PBEsol predicts that PbGeTeO6 (P312) has a θD from elastic constants of 381.2 K.
HSE06 predicts that Ni3HgAl2 (P4/mmm) has a density of states within about 0.2 eV of the Fermi energy of 0.294 states/eV per atom.
PBEsol gives CuZnAs (P63mc) a density of states within about 0.2 eV of the Fermi energy of 0.092 states/eV per atom.
PBEsol gives Fe2Pd3Ni3 (Pmmm) (-3% biaxial strain in the (001) plane) a calculated band gap Eg of 0.0 eV.
HSE06 gives Mo2TiSe3Te3 (Cm) (on the lattice of Hf2TiSe3Te3) a calculated band gap Eg of 0.0 eV.
PBEsol predicts that BAl3SbAs3 (P3m1) (remark: without LO-TO splitting) has an ω_max(Γ) of 595 cm^-1.
MACE-MPA-0 (machine-learned potential) predicts that IrGe2 (Fm-3m) has a Hill shear modulus of 25.61 GPa, a Young's modulus E in the Hill approximation of 72.69 GPa, a second-order elastic constant C11 of 176.7 GPa, a second-order elastic constant C12 of 136.5 GPa, a second-order elastic constant C44 of 30.14 GPa and a Poisson's ratio (Hill) of 0.419.
r2SCAN+D3(BJ) gives C24H20Si (P-421c) (-1% biaxial strain in the (110) plane) (remark: doubtful: the cell isn't fully relaxed) a calculated direct band gap of 4.347 eV.
LDA predicts that ReMoSe4 (Cmmm) has a density of states within about 0.2 eV of the Fermi energy of 0.715 states/eV per atom.
As measured, UAsTe (I4/mmm) has an ordered moment of 1.59 μB (for U, at liquid helium temperature, by neutron diffraction). HSE06 predicts that UAsTe (I4/mmm) has a density of states within about 0.2 eV of the Fermi energy of 0.442 states/eV per atom, a spin polarization near EF of 69.46 % and a largest local magnetic moment (spin contribution) of 2.370 μ_B.
r2SCAN gives In4AlP4As (R3m) a directionally averaged hole effective mass (harmonic mean) of 0.205 mₑ.
MVS gives Sc2Ga4AlInO12 (C2) (+1% uniaxial strain along [100]) a calculated band gap Eg of 3.7 eV.
r2SCAN predicts that La2Si2O7 (C2/m) has an electron effective mass m* of 0.55 mₑ.
rev-vdW-DF2 gives Zr2TiWSi4 (Pm) (+2.25% biaxial strain in the (001) plane, other dimensions held) a calculated band gap Eg of 0.0 eV.
In experiments on W2B (I4/mcm) at ambient pressure, the volume is 12.26 Å³/atom (diffraction). HISS+SOC predicts that W2B (I4/mcm) (at 9 GPa) has a cell volume per atom of 12 Å³/atom.
rVV10 gives C4H7I2NS2 (Cc) a lowest zone-centre optic mode frequency (negative when imaginary) of 32.83 cm^-1.
r2SCAN+SOC predicts that TiMo (C2/m) has a cell volume per atom of 16 Å³/atom.
PET-OMAD-S (machine-learned potential) gives Cd4ZnSeTe4 (I-4m2) a Hill shear modulus of 15.68 GPa, a Young's modulus E in the Hill approximation of 41.97 GPa, a second-order elastic constant C11 of 68.92 GPa, a second-order elastic constant C12 of 24.08 GPa, a second-order elastic constant C13 of 36.79 GPa and a second-order elastic constant C33 of 56.62 GPa.
r2SCAN0 predicts that BaLa2O4 (Cmcm) (+1.5% uniaxial strain along [100], other dimensions held) has a calculated band gap Eg of 5.1 eV.
EAM (force field) predicts that FeNi4Cu2 (C2/m) has a Hill shear modulus of 69.38 GPa, a Young's modulus E in the Hill approximation of 179.1 GPa, a Poisson's ratio (Hill) of 0.291, a longitudinal acoustic velocity (polycrystalline average) of 5.173 km/s, an isotropic aggregate VS of 2.810 km/s and a θD from elastic constants of 416.2 K.
PBEsol gives TaCu2Al (P4/mmm) a lowest zone-centre optic mode frequency (negative when imaginary) of 133.9 cm^-1.
PBEsol gives La2LuAlO6 (I4/m) a calculated direct band gap of 3.093 eV.
r2SCAN predicts that HAlTeO5 (C2/c) has an E_f of -1.7 eV/atom.
PET-OMat-S (machine-learned potential) gives NiPtPd4Au2 (I4/mmm) an E_f of 0.0 eV/atom.
WC predicts that Mg2Pb3SnS6 (P3m1) has a density of states within about 0.4 eV of the Fermi energy of 0.052 states/eV per atom.
r2SCAN gives Ru3Co2Al5 (R-3m) (at 3 GPa) a (V − V0)/V0 of -1.372 %.
AM05 predicts that HgZn5S5Se (P3m1) (-2.4% uniaxial strain along [0001]) has a median of the energy distribution of optical transitions of 5.620 eV.
r2SCAN predicts that Cu2ZnSiSe4 (Pmn21) (+2% biaxial strain in the (010) plane, other dimensions held) has an E_strained − E_unstrained of 8.184 meV atom⁻¹ and a ⟨σ∥⟩ (tension positive) of 3.032 GPa.
PBEsol predicts that VNi7 (Fm-3m) (+1% biaxial strain in the (001) plane) has a crystal density of 9.011 g/cm3, an average nearest-neighbor distance of 2.460 angstrom, a shortest center-to-vertex distance in the Ni coordination polyhedron of 2.460 angstrom, a longest Ni bond length in the first coordination shell of 2.487 angstrom and a strain perpendicular to the (001) plane of -1.265 %.
r2SCAN gives Nb4GaC3 (P63/mmc) an E_f of -0.7 eV/atom.
PBEsol gives B2 CoFe (+3% biaxial strain in the (110) plane) an orbital magnetic moment of the most magnetic element of 0.056 μ_B, an E_strained − E_unstrained of 22.80 meV atom⁻¹ and a ⟨σ∥⟩ (tension positive) of 10.73 GPa.
PBEsol+DMFT gives GdRhGa (Cmcm) a largest paramagnetic-state d-shell local moment at long times of 0.037 μ_B, a largest instantaneous d-shell magnetic moment of 1.187 μ_B and an effective mass enhancement of 1.026.